DFT results

## GaO (Imm2, No. 44)
r²SCAN+rVV10 results
computed band-gap energy: 2.15 eV

## CuGa2AsTe2 (I-4m2, No. 119)
AMSET without the carriers' screening of phonons (r²SCAN's bands fitted to HSE06's, with spin-orbit coupling) results
n-type carrier mobility at 300 K computed with AMSET: 3992 cm² V⁻¹ s⁻¹
peak n-type thermoelectric power factor S²σ at 300 K from AMSET: 18.0 μW/(cm K²)
AMSET-predicted Seebeck coefficient α at 300 K for 10¹⁹ cm⁻³ electron doping: -108 μV K⁻¹
peak n-type ZT at 300 K with an assumed lattice thermal conductivity: 0.26
AMSET electron mobility along the second-best axis at 300 K: 4196 cm² V⁻¹ s⁻¹
polar optical phonon scattering rate of electrons in the pure crystal at 300 K: 4.6 per ps

## Sc3Te4 (R3m)
vdW-DF-cx results
formation enthalpy: -1.21 eV per atom

## BaYAgSe3 (Cmcm)
AMSET (on HSE06's bands) results
μ_n (photodiode): 19.1 cm² V⁻¹ s⁻¹
photodiode hole mobility μ_h: 21.9 cm² V⁻¹ s⁻¹

## ordered SrSe0.25S0.75 (Pm-3m, No. 221)
DFT (r2SCAN) results
κ_L along a at 300 K (BTE, r2SCAN): 9.07 W/m·K
b-axis lattice thermal conductivity at 300 K from the Boltzmann transport equation with r2SCAN: 9.07 W/m·K
κ_L along c at 300 K (r2SCAN-BTE): 9.07 W/m·K
cutoff MFP giving half of the total lattice thermal conductivity at 300 K by the BTE with the r2SCAN meta-GGA: 84.2 nm
direction-averaged phonon thermal conductivity of the isotopically pure crystal at 300 K from the Boltzmann transport equation with r2SCAN: 9.18 W/m·K
4ph scattering rate Γ_4ph normalised by the total rate for heat-carrying modes at 300 K (BTE with r2SCAN force constants): 7.7 %

## Pd2BiPo (P-6m2, No. 187)
DFT (r2SCAN) results
transport spin polarisation P_t (negative for minority spin): 0.00 %
ħω_p (minimum over directions): 5.35 eV
largest plasma energy ħω_p along any direction: 5.97 eV
resistivity × mean free path (ρλ): 12.8 10⁻¹⁶ Ω m²
ρλ figure of merit along the optimum axis: 12.2 10⁻¹⁶ Ω m²
product of bulk resistivity and mean free path along the least favourable axis: 14.1 10⁻¹⁶ Ω m²

## Ba3Sr3Bi2N2 (P63/mmc), (10-10) surface
r²SCAN+rVV10 results
remark: may be polar
surface energy γ: 0.75 J/m²

## PtSn4 (Ccce)
DFT-PBEsol results
computed band-gap energy: 0.00 eV
experimental value: band gap 0 eV (orthorhombic PtSn4 type, metallic, no gap)

## PbZrO3 (Amm2, No. 38)
a fit to the RPA's screening (on r²SCAN's bands) results
inverse screening length: 1.36 Å⁻¹

## zinc-blende BP (F-43m)
DD-r²SCANH results
computed band-gap energy: 1.99 eV
experimental value: band gap 2.0 eV (298 K)

## La6FeTl2 (P-62m, No. 189)
r²SCAN+rVV10 results
modulus of rigidity: 24 GPa
Young's modulus E: 62 GPa

## SrGaTaO5 (C2/c, No. 15)
r²SCAN with the gap of HSE06, with independent particles results
k (film, λ = 193 nm): 0.80
n (film, λ = 193 nm): 2.92